Crystal  Space group  System  Theory  Theoretical band gap [eV]  observed
Ta$_2$Na$_3$SbO$_9$  P$\bar{3}$m1  -  LDA  3.2  -
Mg3ZnSn2Ge2N8  P1  -  PW91  1.4  -
beta-NaFeO2-type magnesium silicon nitride  -  (100) face, film 7.9 angstroms in thickness  PBE0@PBE  4.2  bulk MgSiN2 (wurtzite-type superstructure, orthorhombic, Pna21): band gap = 5.6 eV (powder, X-ray absorption and emission spectroscopy)
Sb$_2$Se$_3$ (diantimony triselenide)  Pnma  nanosheet, 2 layers thick  RPBE+D3  0.8  bulk Sb2Se3 (orthorhombic, Pnma): band gap = 1.2 eV